Computed values

Crystal, Space group, Case, experimental value, Functional, Remark, Result
tetragonal Rb₂ScAgCl₆, "P4/mmm, tetragonal", at the lattice parameters of Cs₂ScAgCl₆, -, PBEsol, -, average nearest-neighbour interatomic distance 2.710 angstrom; average distance from the Rb site to its 12 nearest neighbors 3.673 angstrom
monoclinic FeCo₃B₄, "Pm, monoclinic", under uniaxial strain of +1% in the [001] direction, -, PBE, -, maximum first-shell bond length around boron 1.828 angstrom; average strain perpendicular to the loading direction -0.306 %
orthorhombic BaCaCu₂O₄, "Amm2, orthorhombic", -, -, PBEsol+D3(BJ), -, density of electronic states g(E) within roughly 0.2 eV on either side of the Fermi level 0.189 states/eV per atom
tetragonal La₂MnAlO₆, "P4/mmm, tetragonal", external pressure of 2.5 GPa, -, PBE, doubtful, density of electronic states g(E) within roughly 0.2 eV on either side of the Fermi level 0.170 states/eV per atom; spin polarization near EF -35.58 %; largest on-site spin moment 3.134 μ_B
SnZnSSe, -, "sheet, uniaxial strain of -2% in the sheet plane, transverse to the shortest primitive vector", -, PET-MAD-S 1.6 (machine-learned potential), doubtful: it relaxed to a cell whose proportions differ from the given one's by over 8%, strain energy per atom 0.256 meV/atom; uniaxial stress (tension positive) -0.090 N/m
K3S2O, P3, -1.6% biaxial strain in the (0001) plane, -, SevenNet-l3i5 (machine-learned potential), -, strain energy per atom 2.064 meV/atom; ⟨σ∥⟩ (tension positive) -0.766 GPa
wurtzite gallium nitride, -, biaxially strained by +1.5% in the (0001) plane, -, Tersoff (force field), -, strain energy per atom 6.602 meV/atom; ⟨σ∥⟩ (tension positive) 6.091 GPa
AlN, -, sheet, -, r2SCAN, -, directionally averaged hole effective mass (harmonic mean) 1.489 m₀
tetragonal Cs₂BaV₄O₁₂, "P4/mmm, tetragonal", -, -, TPSS, -, directionally averaged hole effective mass (harmonic mean) 2.945 m₀
trigonal LiZnAlF₆, "P312, trigonal", -, -, GW (G₀W₀@PBEsol), -, calculated energy gap 10.0 eV
monoclinic Sn₄Si₄C₅Ge₃, "Pm, monoclinic", -, -, PBEsol, -, mean atomic volume 17 Å3/atom
rhombohedral GaAlN₂, "R3m, rhombohedral", -, -, PBEsol, -, calculated lowest direct bandgap 2.492 eV
cubic PtHg₄, "Im-3m, cubic", -, volume 23.67 Å³/atom (diffraction), RPBE, -, mean atomic volume 27 Å3/atom
platinum diselenide, -, "sheet, uniaxial strain of +1% in the sheet plane, transverse to the shortest primitive vector", -, PBEsol+SOC, -, calculated energy gap 1.2 eV
monoclinic Zr₂Sn₃Se₁₀, "C2/m, monoclinic", -, -, PBE+D3(BJ), doubtful, density of electronic states g(E) within roughly 0.4 eV on either side of the Fermi level 0.233 states/eV per atom
cubic YTi₄Cu₃O₁₂, "Im-3, cubic", under uniaxial strain of +1.6% in the [111] direction, -, PBE, -, mean atomic volume 10 Å3/atom
In2Ga3As5, I-4m2, +2.25% uniaxial strain along [110], -, PBEsol, -, mean atomic volume 25 Å3/atom
FePdB2, Pmc21, -, -, SevenNet-l3i5 (machine-learned potential), doubtful: it relaxed to a cell whose proportions differ from the given one's by over 8%; without LO-TO splitting, highest optical phonon frequency at Γ 819 cm⁻¹
trigonal ZrW₂MoN₄, "P3m1, trigonal", under uniaxial strain of +1% in the [11-20] direction, -, PET-OMAD-S (machine-learned potential), -, mean atomic volume 10 Å3/atom
rhombohedral Hf₂CH, "R-3m, rhombohedral", -, -, PET-OMat-S (machine-learned potential), -, mean atomic volume 12 Å3/atom
orthorhombic calcium trisulfide, "Pmm2, orthorhombic", external pressure of 2 GPa, -, PBEsol, -, ⟨vF⟩ 13.56 10⁵ m/s
NbVC, P4/nmm, -, -, r2SCAN, -, mean atomic volume 12 Å3/atom
monoclinic InScAl₂N₄, "Pm, monoclinic", at the lattice parameters of InGaAl₂N₄, -, PBE, -, CBM effective mass 0.28 m₀
Al3Ga3As4Sb2, Cm, -, -, PBE, -, mean atomic volume 26 Å3/atom
tin monoxide, -, "sheet, uniaxial Δa/a0 = +2%, with a the shortest lattice vector", -, PBEsol, -, E_vac − E_CBM 2.5 eV
rhombohedral SnSi₃O₈, "R3m, rhombohedral", -, -, HSE06@PBE, -, calculated lowest direct bandgap 5.229 eV
alpha-cristobalite silica, -, -, volume 14.35 Å³/atom (diffraction), PBEsol, doubtful, mean atomic volume 15 Å3/atom
hexagonal NaSnP, "P6₃mc, hexagonal", biaxially strained by +2% in the (10-10) plane, -, PBE, doubtful, directionally averaged hole effective mass (harmonic mean) 0.481 m₀
monoclinic HfSi₂N₄, "Cc, monoclinic", -, -, PBE, -, mean atomic volume 11 Å3/atom
tetragonal BaGa₂B₂, "I4/mmm, tetragonal", -, -, MS2, -, density of electronic states g(E) within roughly 0.2 eV on either side of the Fermi level 0.428 states/eV per atom
orthorhombic In₆P₅As, "C222, orthorhombic", -, -, SevenNet-0 (machine-learned potential), without LO-TO splitting, highest optical phonon frequency at Γ 321 cm⁻¹
rhombohedral RuCo, "R-3m, rhombohedral", at the lattice parameters of RuIr, -, LDA, -, net spin moment 0.6 μ_B/atom